How well do first-principles methods describe beta-LiAl (Fd-3m)?

### Formation energy
| source | value | notes |
|---|---|---|
| lab | -13 kcal/mol, or -0.282 eV/atom | formation enthalpy, 298 K |
| lab | -48.6 kJ/mol, or -0.252 eV/atom | formation enthalpy, experimental value quoted from Barin's thermochemical tables |
| lab | -48.1 kJ/mol, or -0.249 eV/atom | formation enthalpy, 298 K |
| PBEsol | -0.175 eV/atom | calculated |
| B3LYP | -0.331 eV/atom | calculated |
| LDA | -0.208 eV/atom | calculated |
| PBE0 | -0.23 eV/atom | calculated |
| PET-MAD-S 1.6 (machine-learned potential) | -0.19 eV/atom | calculated |
| r2SCAN | -0.194 eV/atom | calculated |
| HSE06 | -0.222 eV/atom | calculated |
| SevenNet-0 (machine-learned potential) | -0.182 eV/atom | calculated |
| rVV10 | -0.18 eV/atom | calculated |
| optB88-vdW | -0.246 eV/atom | calculated |
| optB86b-vdW | -0.199 eV/atom | calculated |
| revPBE+D3 | -0.209 eV/atom | calculated |
| r2SCAN+D3(BJ) | -0.205 eV/atom | calculated |
| PBE | -0.189 eV/atom | calculated |

### Density
| source | value | notes |
|---|---|---|
| lab | 1.725 g/cm³ | δ, cubic |
| PBE | 1.755 g/cm³ | calculated |
| PBEsol | 1.785 g/cm³ | calculated |
| r2SCAN | 1.77 g/cm³ | calculated |

### Lattice constant a
| source | value | notes |
|---|---|---|
| lab | 6.36 Å | B32 (NaTl type) |
| lab | 6.37 Å | δ, cubic |
| lab | 6.38 Å | δ, precipitate in Al-Li alloys |
| r2SCANh | 6.332 Å | calculated |
| r2SCAN | 6.341 Å | calculated |
| revPBE+D3 | 6.171 Å | calculated |
| r2SCAN0 | 6.325 Å | calculated |
| B3LYP | 6.366 Å | calculated |
| revPBE | 6.407 Å | calculated |
| LDA | 6.242 Å | calculated |
| optB88-vdW | 6.355 Å | calculated |
| PBEsol | 6.32 Å | calculated |
| r2SCAN+D4 | 6.323 Å | calculated |
| r2SCAN+rVV10 | 6.335 Å | calculated |
| PBE | 6.355 Å | calculated |
| r2SCAN+D3 | 6.288 Å | calculated |
| PBE0 | 6.326 Å | calculated |

### Melting point
| source | value | notes |
|---|---|---|
| lab | 973 K | - |
| lab | 718 °C, or 991 K | - |
| lab | 993 K | - |
| PBEsol | 848.5 K | calculated |
| r2SCAN | 974.6 K | calculated |